Computed values

As measured, CaCl2 (Pnnm) has a thermal conductivity of 0.04 W/(cm K), or 4 W/(m K). Boltzmann equation in PET-OMAD (on a structure that the potential relaxed and DFT didn't) predicts that orthorhombic CaCl2 (space group Pnnm) (temperature: 300) has a MLIP-BTE ⟨κ_lat⟩ at 300 K of 1.60 W m-1 K-1, a BTE-calculated κ_latt in the direction of easiest heat flow at 300 K (ML interatomic potential) of 1.70 W m-1 K-1, a lattice contribution to the thermal conductivity at 300 K, minimized over direction (Boltzmann equation, ML interatomic potential) of 1.40 W m-1 K-1, a κL,max/κL,min at 300 K (MLIP, BTE) of 1.29, a Tr(κL)/3 of the isotope-pure crystal at 300 K from the phonon Boltzmann equation with an ML interatomic potential of 1.60 W m-1 K-1 and a mean ratio of phonon linewidth to phonon frequency at 300 K from the Boltzmann equation with MLIP force constants of 5.7 %.

Boltzmann equation in PET-OMat, on a structure that the potential relaxed and DFT didn't predicts that arsenopyrite-type RuSbTe (temperature: 300) has a MLIP-BTE ⟨κ_lat⟩ at 300 K of 16.29 W m-1 K-1, a BTE-calculated κ_latt in the direction of easiest heat flow at 300 K (ML interatomic potential) of 17.00 W m-1 K-1, a lattice contribution to the thermal conductivity at 300 K, minimized over direction (Boltzmann equation, ML interatomic potential) of 15.67 W m-1 K-1, a κL,max/κL,min at 300 K (MLIP, BTE) of 1.08, a Tr(κL)/3 of the isotope-pure crystal at 300 K from the phonon Boltzmann equation with an ML interatomic potential of 17.15 W m-1 K-1 and a mean ratio of phonon linewidth to phonon frequency at 300 K from the Boltzmann equation with MLIP force constants of 0.3 %.

As measured, FeTe2 (Pnnm) has a thermal conductivity of 3.36 W/(m K) (polycrystal, 300 K, measured total). Boltzmann equation in PET-MAD, on a structure that the potential relaxed and DFT didn't gives FeTe2 (space group Pa-3) (temperature: 300) a MLIP-BTE ⟨κ_lat⟩ at 300 K of 11.80 W m-1 K-1, a BTE-calculated κ_latt in the direction of easiest heat flow at 300 K (ML interatomic potential) of 11.80 W m-1 K-1, a lattice contribution to the thermal conductivity at 300 K, minimized over direction (Boltzmann equation, ML interatomic potential) of 11.8 W m-1 K-1, a κL,max/κL,min at 300 K (MLIP, BTE) of 1.00, a Tr(κL)/3 of the isotope-pure crystal at 300 K from the phonon Boltzmann equation with an ML interatomic potential of 12.27 W m-1 K-1 and a mean ratio of phonon linewidth to phonon frequency at 300 K from the Boltzmann equation with MLIP force constants of 0.6 %.

Boltzmann equation in PET-MAD, on a structure that the potential relaxed and DFT didn't gives TlLaW2O8 (space group I-4) (temperature: 300) a MLIP-BTE ⟨κ_lat⟩ at 300 K of 1.68 W m-1 K-1, a BTE-calculated κ_latt in the direction of easiest heat flow at 300 K (ML interatomic potential) of 1.80 W m-1 K-1, a lattice contribution to the thermal conductivity at 300 K, minimized over direction (Boltzmann equation, ML interatomic potential) of 1.44 W m-1 K-1, a κL,max/κL,min at 300 K (MLIP, BTE) of 1.25, a Tr(κL)/3 of the isotope-pure crystal at 300 K from the phonon Boltzmann equation with an ML interatomic potential of 1.69 W m-1 K-1 and a mean ratio of phonon linewidth to phonon frequency at 300 K from the Boltzmann equation with MLIP force constants of 3.6 %.

Boltzmann equation in PET-MAD, on a structure that the potential relaxed and DFT didn't predicts that M'-LuTaO4 (temperature: 300) has a MLIP-BTE ⟨κ_lat⟩ at 300 K of 5.56 W m-1 K-1, a BTE-calculated κ_latt in the direction of easiest heat flow at 300 K (ML interatomic potential) of 7.14 W m-1 K-1, a lattice contribution to the thermal conductivity at 300 K, minimized over direction (Boltzmann equation, ML interatomic potential) of 3.34 W m-1 K-1, a κL,max/κL,min at 300 K (MLIP, BTE) of 2.14, a Tr(κL)/3 of the isotope-pure crystal at 300 K from the phonon Boltzmann equation with an ML interatomic potential of 5.57 W m-1 K-1 and a mean ratio of phonon linewidth to phonon frequency at 300 K from the Boltzmann equation with MLIP force constants of 2.2 %.

Boltzmann equation in PET-MAD, on a structure that the potential relaxed and DFT didn't predicts that monoclinic NiP2 (temperature: 300) has a MLIP-BTE ⟨κ_lat⟩ at 300 K of 52.39 W m-1 K-1, a BTE-calculated κ_latt in the direction of easiest heat flow at 300 K (ML interatomic potential) of 70.02 W m-1 K-1, a lattice contribution to the thermal conductivity at 300 K, minimized over direction (Boltzmann equation, ML interatomic potential) of 28.33 W m-1 K-1, a κL,max/κL,min at 300 K (MLIP, BTE) of 2.47, a Tr(κL)/3 of the isotope-pure crystal at 300 K from the phonon Boltzmann equation with an ML interatomic potential of 56.00 W m-1 K-1 and a mean ratio of phonon linewidth to phonon frequency at 300 K from the Boltzmann equation with MLIP force constants of 0.3 %.

Boltzmann equation in PET-OMAD, on a structure that the potential relaxed and DFT didn't predicts that AgBi5Te8 (space group C2/m) (temperature: 300) has a MLIP-BTE ⟨κ_lat⟩ at 300 K of 0.43 W m-1 K-1, a BTE-calculated κ_latt in the direction of easiest heat flow at 300 K (ML interatomic potential) of 0.63 W m-1 K-1, a lattice contribution to the thermal conductivity at 300 K, minimized over direction (Boltzmann equation, ML interatomic potential) of 0.26 W m-1 K-1, a κL,max/κL,min at 300 K (MLIP, BTE) of 2.42, a Tr(κL)/3 of the isotope-pure crystal at 300 K from the phonon Boltzmann equation with an ML interatomic potential of 0.43 W m-1 K-1 and a mean ratio of phonon linewidth to phonon frequency at 300 K from the Boltzmann equation with MLIP force constants of 7.8 %.

Boltzmann equation in PET-MAD, on a structure that the potential relaxed and DFT didn't predicts that LuBiO4 (space group Cmmm) (temperature: 300) has a MLIP-BTE ⟨κ_lat⟩ at 300 K of 19.16 W m-1 K-1, a BTE-calculated κ_latt in the direction of easiest heat flow at 300 K (ML interatomic potential) of 23.85 W m-1 K-1, a lattice contribution to the thermal conductivity at 300 K, minimized over direction (Boltzmann equation, ML interatomic potential) of 12.9 W m-1 K-1, a κL,max/κL,min at 300 K (MLIP, BTE) of 1.85, a Tr(κL)/3 of the isotope-pure crystal at 300 K from the phonon Boltzmann equation with an ML interatomic potential of 19.17 W m-1 K-1 and a mean ratio of phonon linewidth to phonon frequency at 300 K from the Boltzmann equation with MLIP force constants of 1.4 %.

Boltzmann equation in PET-MAD, on a structure that the potential relaxed and DFT didn't predicts that LaYO3 (space group R3c) (temperature: 300) has a MLIP-BTE ⟨κ_lat⟩ at 300 K of 7.36 W m-1 K-1, a BTE-calculated κ_latt in the direction of easiest heat flow at 300 K (ML interatomic potential) of 7.54 W m-1 K-1, a lattice contribution to the thermal conductivity at 300 K, minimized over direction (Boltzmann equation, ML interatomic potential) of 6.99 W m-1 K-1, a κL,max/κL,min at 300 K (MLIP, BTE) of 1.08, a Tr(κL)/3 of the isotope-pure crystal at 300 K from the phonon Boltzmann equation with an ML interatomic potential of 7.36 W m-1 K-1 and a mean ratio of phonon linewidth to phonon frequency at 300 K from the Boltzmann equation with MLIP force constants of 2.3 %.

Boltzmann equation in PET-MAD, on a structure that the potential relaxed and DFT didn't gives CsIrS2 (space group R-3m) (temperature: 300) a MLIP-BTE ⟨κ_lat⟩ at 300 K of 4.26 W m-1 K-1, a BTE-calculated κ_latt in the direction of easiest heat flow at 300 K (ML interatomic potential) of 5.81 W m-1 K-1, a lattice contribution to the thermal conductivity at 300 K, minimized over direction (Boltzmann equation, ML interatomic potential) of 1.18 W m-1 K-1, a κL,max/κL,min at 300 K (MLIP, BTE) of 4.94, a Tr(κL)/3 of the isotope-pure crystal at 300 K from the phonon Boltzmann equation with an ML interatomic potential of 4.29 W m-1 K-1 and a mean ratio of phonon linewidth to phonon frequency at 300 K from the Boltzmann equation with MLIP force constants of 3.6 %.

Boltzmann equation in PET-OMat (on a structure that the potential relaxed and DFT didn't) gives AcZnPO (space group P4/nmm) (temperature: 300) a MLIP-BTE ⟨κ_lat⟩ at 300 K of 6.10 W m-1 K-1, a BTE-calculated κ_latt in the direction of easiest heat flow at 300 K (ML interatomic potential) of 8.20 W m-1 K-1, a lattice contribution to the thermal conductivity at 300 K, minimized over direction (Boltzmann equation, ML interatomic potential) of 2.00 W m-1 K-1, a κL,max/κL,min at 300 K (MLIP, BTE) of 4.12, a Tr(κL)/3 of the isotope-pure crystal at 300 K from the phonon Boltzmann equation with an ML interatomic potential of 6.20 W m-1 K-1 and a mean ratio of phonon linewidth to phonon frequency at 300 K from the Boltzmann equation with MLIP force constants of 2.3 %.

Boltzmann equation in PET-MAD, on a structure that the potential relaxed and DFT didn't predicts that SrBeF4 (space group I4_1/a) (temperature: 300) has a MLIP-BTE ⟨κ_lat⟩ at 300 K of 2.72 W m-1 K-1, a BTE-calculated κ_latt in the direction of easiest heat flow at 300 K (ML interatomic potential) of 3.04 W m-1 K-1, a lattice contribution to the thermal conductivity at 300 K, minimized over direction (Boltzmann equation, ML interatomic potential) of 2.07 W m-1 K-1, a κL,max/κL,min at 300 K (MLIP, BTE) of 1.47, a Tr(κL)/3 of the isotope-pure crystal at 300 K from the phonon Boltzmann equation with an ML interatomic potential of 2.72 W m-1 K-1 and a mean ratio of phonon linewidth to phonon frequency at 300 K from the Boltzmann equation with MLIP force constants of 3.6 %.

Boltzmann equation in PET-MAD, on a structure that the potential relaxed and DFT didn't predicts that TaO2I (space group Cmcm) (temperature: 300) has a MLIP-BTE ⟨κ_lat⟩ at 300 K of 12.55 W m-1 K-1, a BTE-calculated κ_latt in the direction of easiest heat flow at 300 K (ML interatomic potential) of 19.66 W m-1 K-1, a lattice contribution to the thermal conductivity at 300 K, minimized over direction (Boltzmann equation, ML interatomic potential) of 1.53 W m-1 K-1, a κL,max/κL,min at 300 K (MLIP, BTE) of 12.89, a Tr(κL)/3 of the isotope-pure crystal at 300 K from the phonon Boltzmann equation with an ML interatomic potential of 12.56 W m-1 K-1 and a mean ratio of phonon linewidth to phonon frequency at 300 K from the Boltzmann equation with MLIP force constants of 1.6 %.

Boltzmann equation in PET-MAD (on a structure that the potential relaxed and DFT didn't) gives Li4BN5 (space group P4/mmm) (temperature: 300) a MLIP-BTE ⟨κ_lat⟩ at 300 K of 4.70 W m-1 K-1, a BTE-calculated κ_latt in the direction of easiest heat flow at 300 K (ML interatomic potential) of 5.30 W m-1 K-1, a lattice contribution to the thermal conductivity at 300 K, minimized over direction (Boltzmann equation, ML interatomic potential) of 3.60 W m-1 K-1, a κL,max/κL,min at 300 K (MLIP, BTE) of 1.48, a Tr(κL)/3 of the isotope-pure crystal at 300 K from the phonon Boltzmann equation with an ML interatomic potential of 4.80 W m-1 K-1 and a mean ratio of phonon linewidth to phonon frequency at 300 K from the Boltzmann equation with MLIP force constants of 5.5 %.

Boltzmann equation in PET-MAD, on a structure that the potential relaxed and DFT didn't predicts that LaScSe3 (space group Pnma) (temperature: 300) has a MLIP-BTE ⟨κ_lat⟩ at 300 K of 2.14 W m-1 K-1, a BTE-calculated κ_latt in the direction of easiest heat flow at 300 K (ML interatomic potential) of 2.38 W m-1 K-1, a lattice contribution to the thermal conductivity at 300 K, minimized over direction (Boltzmann equation, ML interatomic potential) of 1.94 W m-1 K-1, a κL,max/κL,min at 300 K (MLIP, BTE) of 1.23, a Tr(κL)/3 of the isotope-pure crystal at 300 K from the phonon Boltzmann equation with an ML interatomic potential of 2.18 W m-1 K-1 and a mean ratio of phonon linewidth to phonon frequency at 300 K from the Boltzmann equation with MLIP force constants of 1.5 %.

Boltzmann equation in PET-MAD, on a structure that the potential relaxed and DFT didn't predicts that LaBiO4 (space group C2/c) (temperature: 300) has a MLIP-BTE ⟨κ_lat⟩ at 300 K of 3.95 W m-1 K-1, a BTE-calculated κ_latt in the direction of easiest heat flow at 300 K (ML interatomic potential) of 4.72 W m-1 K-1, a lattice contribution to the thermal conductivity at 300 K, minimized over direction (Boltzmann equation, ML interatomic potential) of 3.39 W m-1 K-1, a κL,max/κL,min at 300 K (MLIP, BTE) of 1.39, a Tr(κL)/3 of the isotope-pure crystal at 300 K from the phonon Boltzmann equation with an ML interatomic potential of 3.95 W m-1 K-1 and a mean ratio of phonon linewidth to phonon frequency at 300 K from the Boltzmann equation with MLIP force constants of 3.1 %.